DFT results

| compound | space group | case | lab value | method | remark | calculated band-gap energy [eV] |
|---|---|---|---|---|---|---|
| Mg2GaSn | I4/mmm | - | - | HISS+SOC | - | 0.0 |
| CdMg4S2Se3 | R3m | - | - | TASK | - | 3.8 |
| In4N2PAs | Pm | +6.75% shear strain between [010] and [001] | - | hybrid DFT (HSE06) | - | 0.0 |
| LaAgZnAs$_{2}$ | #156 | - | - | hybrid DFT (HSE06) | - | 0.8 |
| TaRu$_{2}$Al$_{3}$ | #99 | - | - | DFT (PBEsol) | - | 0.0 |
| ZrTaSnSe$_{6}$ | #156 | - | - | hybrid DFT (HSE06) | - | 0.0 |
| SrYAgS$_{3}$ | #63 | - | - | hybrid DFT (HSE06) | - | 2.7 |
| In7PAs6 | R3m | at 4 GPa | - | HISS+SOC | - | 1.1 |
| orthorhombic RuB$_{2}$ | - | under +2.25% shear between [001] and [100] | unstrained RuB2 (orthorhombic layered, puckered boron honeycomb, Pmmn): band gap = 0 eV (metallic, no gap) | mBEEF | - | 0.0 |
| BaBiSbO$_{6}$ | #149 | same cell size and shape as BaBiAsO$_{6}$ | - | hybrid DFT (HSE06) | - | 3.9 |
| ordered Sc$_{0.2}$In$_{0.6}$Ga$_{0.2}$N | #160 | - | - | DD-r²SCANH | - | 1.6 |
| Na2ZnSnSTe3 | Cm | - | - | HISS | - | 1.2 |
| CrMoSi4C6 | P3m1 | - | - | hybrid DFT (HSE06) | - | 0.0 |
| wurtzite InSb | #186 | - | InSb (F-43m): band gap = 0.16 eV | HSEsol | - | 0.2 |
| LiMgPdSn-type TiFeCoAl | - | - | - | DFT (LDA) | doubtful: the gap is so narrow that the bands may be crossed or inverted | 0.0 |
| Sc$_{3}$ZrSb$_{2}$ | #115 | - | - | HSEsol+SOC | - | 0.0 |